{"formula": "ordered GaSe₀.₇₅S₀.₂₅", "sg": "P3m1", "xc": "PBE+D3+SOC", "theoretical minimum direct band gap [eV]": 1.092}
{"formula": "NiSi (nickel monosilicide)", "sg": "Pmmn", "xc": "DFT (r2SCAN)", "incompressibility [GPa]": 184, "measured": "bulk modulus 162 GPa (powder, 300 K, diamond anvil cell XRD to 44 GPa)"}
{"formula": "Mg2CdZnO4", "sg": "P3m1", "case": "P3m1 order with 30% unlike pairs", "xc": "DFT (PBE)", "D_calc [g cm⁻³]": 4.508, "avg. NN distance rNN [Å]": 2.014, "a [Å]": 3.365, "cell length c [Å]": 21.82}
{"formula": "Sn₂GeSi₃N₈", "sg": "C2", "case": "under biaxial strain of -0.8% in the (001) plane", "xc": "DFT (PBE)", "electron band mass [m_0]": 0.28}